- Ga2Al2Sb3P [P3m1], +1.5% biaxial strain in the (0001) plane: PET-OMat-S (machine-learned potential) V/N 28.3 Å³ per atom
- AuMn2TiO4 [Pmmm, no. 47]: LDA total magnetic moment per atom 1.16 μ_B/atom
- SnPbO2 [P4mm, no. 99], -4.5% (001) biaxial strain: LDA (remark: doubtful: the gap is so narrow that the bands may be crossed or inverted) theoretical Eg^dir 1.630 eV
- lithium hexafluoroaurate [R-3, no. 148]: GGA-PBEsol (remark: without LO-TO splitting) highest-frequency Γ mode without LO–TO splitting 615 1/cm
- MnSSe [P2/m]: rev-vdW-DF2 ρ 4.968 g/cm^3, average nearest-neighbour interatomic distance 2.365 Å, a-axis lattice constant 5.636 Å, lattice constant b 3.345 Å, c lattice constant 5.886 Å, lattice angle β of the conventional cell 90.63 deg
- W3MoO12 [P4/mmm, no. 123], -1% (110) biaxial strain: LDA V/N 13.4 Å³ per atom
- TaNbCo4 [F-43m, no. 216]: GGA-PBE total magnetic moment per atom 0.15 μ_B/atom
- Sc2InGaSe6 [R3, no. 146], +2% (0001) biaxial strain: GGA-PBEsol strain energy per atom 6.096 meV/atom, mean in-plane stress (negative in compression) 2.097 GPa
- dimolybdenum nitride [I41/amd, no. 141], -1% (001) biaxial strain: r²SCAN V/N 11.9 Å³ per atom; vs observed: unstrained Mo2N (I41/amd): volume = 11.76 Å³/atom (diffraction)
- Al2InGaTeSe3, 2D sheet: PBE0@PBE (remark: doubtful) E_vac − E_VBM 6.55 eV
- Mn7Co [Pmmm]: PET-OMat-S (machine-learned potential) V/N 11.1 Å³ per atom
- CGeSi14 [P-42m, no. 111]: rSCAN (remark: doubtful: it includes the strain energy of another functional's geometry) formation energy 0.09 eV atom⁻¹
- zinc metasilicate [R32, no. 155]: GGA-PBEsol (remark: doubtful) directionally averaged hole effective mass (harmonic mean) 1.323 m_e
- PbHgZn2Te4 [Cm]: GGA-PBE formation energy -0.30 eV atom⁻¹
- Pb2AlNbO6 [Pmm2, no. 25], (001) in-plane biaxial strain of +1.5%, no out-of-plane cell relaxation: HSE06@PBE theoretical Eg^dir 2.741 eV
- chromium monoboride [Cmcm, no. 63], [010] axis strained uniaxially by +1%: r²SCAN (remark: without LO-TO splitting) highest-frequency Γ mode without LO–TO splitting 836 1/cm
- Ge3Sn3N8 [Pm, no. 6]: GGA-PBEsol V/N 14.1 Å³ per atom
- TiReS4, sheet, +0.75% biaxial strain in its plane: GGA-PBE density of states within about 0.2 eV of the Fermi energy 0.286 states/eV per atom, strain energy per atom 1.383 meV/atom, average in-plane stress (tensile positive) 1.035 N/m
- LaLuAl2O6 [P21/c, no. 14]: HSE03 theoretical Eg^dir 4.585 eV
- Al3NPAs [Cm, no. 8]: GGA-PBEsol theoretical energy band gap 0.00 eV
- Cu2InScO4 [P-3m1, no. 164]: MACE-MPA-0 (machine-learned potential) formation energy -1.89 eV atom⁻¹
- RuNiAl2 [P4/mmm], +2% biaxial strain in the (110) plane: GGA-PBEsol εzz (z normal to the (110) plane) -1.176 %
- LiCuIn2Te4 [I-4, no. 82], +3% (001) biaxial strain: GGA-PBEsol me* 0.08 m_e
- WMoSi4 [C2/m, no. 12], [100] axis strained uniaxially by +1%: GGA-PBEsol a-axis lattice constant 8.542 Å, lattice constant b 3.194 Å, c lattice constant 6.403 Å, ρ 8.068 g/cm^3, average nearest-neighbour interatomic distance 2.604 Å, shortest W–neighbor distance in the first coordination shell 2.606 Å
- LaAu2 [Imma, no. 74]: GGA-PBEsol V/N 22.9 Å³ per atom
- 2H-tungsten diselenide [P63/mmc, no. 194], +2.4% (0001) biaxial strain: PBE+D3(BJ) εzz (z normal to the (0001) plane) -0.885 %
- cadmium oxide [F-43m, no. 216]: GGA-PBE V/N 17.1 Å³ per atom; vs observed: CdO (Fm-3m): volume = 12.95 Å³/atom (diffraction)
- MnGa4 [Im-3m, no. 229]: GGA-PBEsol a-axis lattice constant 5.536 Å, ρ 6.535 g/cm^3, average nearest-neighbour interatomic distance 2.397 Å; vs observed: a = 5.596 Å (cubic PtHg4 type, 300 K, powder X-ray diffraction)
- HfNbO4 [P-4m2, no. 115], [001] axis strained uniaxially by +1%: GGA-PBEsol strain averaged over the two transverse directions -0.095 %
- Ba2ZrSnO6 [Fm-3m], +1.5% uniaxial strain along [111]: PET-OMAD-S (machine-learned potential) V/N 14.4 Å³ per atom
- Ta3Te5Se [Cm, no. 8]: PET-OMat-S (machine-learned potential) formation energy -0.32 eV atom⁻¹
- In5AlP6 [P-4m2, no. 115], [001] axis strained uniaxially by -2.4%: HSE06@PBE theoretical energy band gap 1.50 eV